Q: What does PBE give for KLu2F7 (Cmmm)?
A: The calculated energy band gap is 6.13 eV.

Task: estimate the r2SCAN result for tetrarooseveltite (BiAsO4).
Answer: calculated energy band gap 3.55 eV

Experimentally, PtO2 (P-3m1) has a band gap of 1.3 eV (film, optical).
Task: estimate the r²SCAN+rVV10 result for PtO2 (Cmmm) (no spin).
Answer: calculated energy band gap 0.00 eV

Q: What does r2SCAN give for K2AuAs (Cmcm)?
A: The calculated energy band gap is 1.24 eV.

Q: What does HSE06 give for Tl2PbSiTe4 (I-42m)?
A: The calculated energy band gap is 1.05 eV.

Task: estimate the HSE06 result for K2Mg3SiP4 (C222).
Answer: calculated energy band gap 1.96 eV

Q: What does HSE06 give for YZnScO4 (R3m)?
A: The calculated energy band gap is 4.59 eV.

Q: What does r2SCAN give for Li6GeO (R-3m)?
A: The calculated energy band gap is 0.29 eV.

Task: estimate the HSE06 result for PtS2Br6 (P-1).
Answer: calculated energy band gap 2.27 eV

Q: What does HSE06 give for Ag2AcBS4 (I-42m)?
A: The calculated energy band gap is 1.55 eV.

Measurements on LiSi2N3 (Cmc21) find a band gap of 6.4 eV (powder).
Task: estimate the evGW0 result for LiSi2N3 (Cmc2_1).
Answer: calculated energy band gap 7.63 eV

Task: estimate the HSE06 result for AgS (C2/m).
Answer: calculated energy band gap 1.35 eV

Q: What does HSE06 give for RbI2Br (P213)?
A: The calculated energy band gap is 2.95 eV.

Q: What does DD-r²SCANH with spin-orbit coupling give for RbAlW2O8 (P-3m1)?
A: The calculated energy band gap is 8.38 eV.

Task: estimate the HSE06 result for Na2AlBO4 (I-4).
Answer: calculated energy band gap 6.52 eV

Q: What does r²SCANh give for Sr2BiScO6 (Fm-3m)?
A: The calculated energy band gap is 3.76 eV.

Q: What does r2SCAN give for Ca2Ir3Pt6B6 (P6/mmm)?
A: The calculated energy band gap is 0.00 eV.

Q: What does r²SCAN+D4 give for AlOF (P3m1)?
A: The calculated energy band gap is 6.48 eV.

Task: estimate the GW (G₀W₀@r²SCAN) result for Li2SiO3 (Cmc2_1).
Answer: calculated energy band gap 8.99 eV

Task: estimate the r2SCAN result for Nb5ZnSi2 (I4/mcm).
Answer: calculated energy band gap 0.00 eV

Task: estimate the r²SCAN+rVV10 result for NaSc2I6 (P312).
Answer: calculated energy band gap 0.81 eV

Task: estimate the r2SCAN result for hexagonal La(OH)3 (P63/m).
Answer: calculated energy band gap 4.29 eV

Q: What does r2SCAN give for Ba2ZnSi3 (Fmmm)?
A: The calculated energy band gap is 0.00 eV.

Q: What does r2SCAN give for LiScZr2O6 (Pmn2_1)?
A: The calculated energy band gap is 4.57 eV.